Simulation summary

| crystal | space group | case | method | remark | result | expt. |
|---|---|---|---|---|---|---|
| Sc4Ir3Ag | P4/mmm, tetragonal | V_{Ag}^{0}, 32-atom supercell, referenced to the pure elements | DFT (LDA) | doubtful: it includes the strain energy of another functional's geometry | formation energy 1.61 eV | - |
| Fe2CoPt3Ni2 | Pmmm, orthorhombic | - | SOGGA | - | density of states within about 0.4 eV of the Fermi level 0.822 states/eV per atom; spin polarisation near the Fermi level -41.13 %; largest spin moment on one atom 3.040 μB | - |
| Ir3Co | I4/mmm, tetragonal | - | DFT (PBEsol) | - | volume 13.2 Å³ per atom | - |
| (100)-oriented Fe8Ir surface | I4/mmm, tetragonal | 8.5 Å thick | vdW-DF-C09 | - | work function 3.59 eV | - |
| Ca2CrPO7 | Cm | neutral Ca vacancy, 33-atom cell | DFT (r2SCAN) | - | net spin moment of the cell 1 μB | - |
| InSbS | Cm, monoclinic | - | DFT (LDA) | - | volume 26.0 Å³ per atom | - |
| YBiMo2N6 | C2/c, monoclinic | - | mBJ | - | hole mass (harmonic mean over directions) 1.095 m_e; median energy of the optical transitions 4.912 eV | - |
| Mo2SSe3 | Pmm2 | neutral Mo vacancy (site 4 of 4), 48-atom cell | r2SCAN+rVV10 | - | largest spin moment on one atom 0.315 μB | - |
| YAg7Al5 | C2, monoclinic | Ag_{Al}^{0} (site 2 of 3), 26-atom supercell, referenced to the pure elements | DFT (r2SCAN) | - | formation energy 0.36 eV | - |
| (010)-oriented Cs4IrO4 surface | C2/m, monoclinic | 10.0 Å thick | DFT (PBEsol) | - | work function 2.76 eV | - |
| alpha-La2W2O9 | - | Sc_{W} (5-fold site), 1/4 substitution | hybrid DFT (HSE06) | - | calculated widest gap near the Fermi level 2.378 eV; calculated gap between filled and empty levels 2.180 eV; net spin moment of the cell 3 μB; largest spin moment on one atom 0.815 μB | - |
| (001)-oriented CsTeSe3 surface | P21/c, monoclinic | 13.1 Å thick | DFT (PBEsol) | - | surface energy 0.16 J/m² | - |
| BaAg2Al | P63/mmc | (10-10) surface, 7.9 Å film | HSE03+SOC | doubtful | density of states within about 0.2 eV of the Fermi level 0.666 states/eV per atom | - |
| (100)-oriented Cd3SnSe4 surface | I-42m, tetragonal | 6.2 Å thick | HISS | - | calculated band gap 1.93 eV | - |
| (11-20)-oriented V4GeSiN2 surface | P-6m2, hexagonal | 5.9 Å thick | DFT (r2SCAN) | - | surface energy 2.01 J/m² | - |
| Y2BiO2 | I4/mmm, tetragonal | Zr_{Bi}, 1/5 substitution | DFT (PBEsol) | - | density of states within about 0.4 eV of the Fermi level 0.294 states/eV per atom | - |
| pyrite-type lead(IV) oxide | Pa-3, cubic | Ru_{Pb}, 1/8 substitution | DFT (r2SCAN) | doubtful: the moment doesn't fit the electron count, so bands are partly filled on this k-mesh | net spin moment of the cell 2.469 μB; largest spin moment on one atom 1.534 μB | - |
| wolframite-type NiMoO4 | P2/c | (001) surface, 9.7 Å film | DFT (r2SCAN) | not the ground state; doubtful: it includes the strain energy of another functional's geometry | surface energy 1.15 J/m² | - |
| Cu2ZnGa2Se3S2 | Cm, monoclinic | - | MACE-MPA-0 (machine-learned potential) | - | shear modulus (Hill average) 26.30 GPa; Young's modulus (Hill average) 68.94 GPa; highest zone-centre vibration of the computed cell 330.2 cm⁻¹; energy of mixing from Cu2ZnGa2S5 and Cu2ZnGa2Se5 in the Cm structure 3.981 meV/atom; Poisson's ratio (Hill average) 0.311; longitudinal speed of sound in a polycrystal 4.424 km/s | - |
| TiAgCuAl9 | P4mm | neutral Ag-on-Al antisite (next to 8 Al and 4 Ti), 24-atom cell, from the pure elements | DFT (r2SCAN) | - | formation energy 0.73 eV | - |
| MnAl6 | Cmcm, orthorhombic | - | optB86b-vdW | - | density of states within about 0.4 eV of the Fermi level 0.340 states/eV per atom | - |
| RaSnF6 | R-3, rhombohedral | - | HISS+SOC | - | calculated band gap 8.66 eV | - |
| Ta2WV3C6 | P-1, triclinic | Ti_{V} (site 2 of 2), 1/6 substitution | DFT (r2SCAN) | - | density of states within about 0.4 eV of the Fermi level 0.396 states/eV per atom | - |
| Ga4PAs3 | P3m1, trigonal | V_{As}^{0} (site 1 of 6), 48-atom simulation cell | hybrid DFT (HSE06) | - | calculated widest gap near the Fermi level 0.365 eV; calculated gap between filled and empty levels 0.000 eV | Ga4PAs3 (alloy, F-43m): band gap 1.72 eV (film, photoluminescence) |